DFT results

crystal; symmetry; system; method; remark; result; measured
alpha-HgS; -; at 0.5 GPa; optPBE-vdW; -; directionally averaged hole effective mass (harmonic mean) 1.342 m_0; -
magnesium rhodium sulfide (MgRh₂S₄); #227; -; PET-OMat-S (machine-learned potential); -; bulk modulus B 98 GPa; -
Mn₃Ga intermetallic; #225; -; r2SCAN; not the ground state; average volume per atom 15 Å³/atom; -
nickel copper sulfide (Ni₂CuS₆); #12; -; r²SCAN+D3(BJ); -; formation energy per atom -0.3 eV per atom; -
Fe₄Pd₄Pt₅ intermetallic; #87; -; vdW-DF-cx+SOC; -; "density of states within about 0.4 eV of the Fermi energy 0.922 states/eV per atom; maximum site-projected spin moment 3.016 μ_B; magnitude of the largest atomic orbital magnetic moment 0.064 μ_B"; -
GeMgN₂; #166; -; HSE06; -; average volume per atom 9 Å³/atom; -
FeIr3; Cmcm; -; PBEsol; -; "a 5.379 Å; b-axis lattice constant 9.306 Å; unit cell dimension c 4.278 Å; theoretical density 19.62 g/cm³; average nearest-neighbour interatomic distance 2.625 Å"; FeIr3 (chengdeite, Pm-3m): density = 19.3 g/cm³ (X-ray density)
A15 AuV₃; -; +0.75% biaxial strain in the (111) plane; LAK; -; density of states within about 0.2 eV of the Fermi energy 1.441 states/eV per atom; -
CaAg₂ intermetallic; #191; -; HSE03; -; calculated electronic band gap 0.0 eV; -
Ca2PdAu3In2; P3m1; +1% biaxial strain in the (0001) plane; TM; -; density of states within about 0.2 eV of the Fermi energy 0.481 states/eV per atom; -
Co₃PtNi₂ intermetallic; #141; +2.4% biaxial strain in the (001) plane; EAM (force field); -; average volume per atom 12 Å³/atom; -
A15 IrV₃; -; +1.2% biaxial strain in the (110) plane; r2SCAN; -; calculated electronic band gap 0.0 eV; unstrained IrV3 (A15, Pm-3n): band gap = 0 eV (a metal, no gap)
O₈SiSn₂Zn₂; #12; -; r2SCAN; -; calculated minimum direct energy gap 2.306 eV; -
vanadium gold aluminum boride (V₄AuAlB₂); #187; on the lattice of V4AuAlC2; r2SCAN; -; "density of states within about 0.2 eV of the Fermi energy 0.405 states/eV per atom; GH 110.3 GPa; E_Hill 281.8 GPa; elastic constant C11 347.5 GPa; elastic constant C12 138.0 GPa; elastic constant C13 139.9 GPa"; -
strontium copper manganese germanide (SrCuMnGe₂); #119; +3% uniaxial strain along [001]; MACE-MPA-0 (machine-learned potential); -; average volume per atom 20 Å³/atom; -
TiAgPtAl intermetallic; #119; on the lattice of TiCoPtAl; PBEsol; -; "density of states within about 0.2 eV of the Fermi energy 0.401 states/eV per atom; mean Fermi speed 2.383 10⁵ m/s"; -
Sc₃Rh₂Pt intermetallic; #123; -2% biaxial strain in the (001) plane; r2SCAN; -; "a 3.164 Å; average nearest-neighbour interatomic distance 2.777 Å"; -
CdAlH5; Immm; -; optB88-vdW; -; minimum optical phonon frequency ω_min at the Γ point (imaginary modes negative) -181.0 cm^-1; -
CoPd₄Ni₂Cu intermetallic; #99; -; PBEsol; -; magnetization M 0.6 μB/atom; -
gallium copper oxide (GaCuO₂); #166; on the lattice of AuCuO2; HISS+SOC; -; calculated minimum direct energy gap 2.766 eV; unstrained GaCuO2 (Pna21): band gap = 1.47 eV (powder, diffuse reflectance absorption edge)
yttrium scandium indium nitride (Y₂ScInN₄); #65; -; PBEsol; doubtful; static relative permittivity 90; -
cesium rubidium cobalt oxide (CsRb₂CoO₄); #119; -; SCAN+rVV10; -; magnetization M 0.5 μB/atom; -
mercury manganese bromide (HgMnBr₆); #12; -; LAK; -; calculated electronic band gap 0.2 eV; -
MgPb₃SSe₂Te; #12; -; PBEsol; -; average volume per atom 27 Å³/atom; -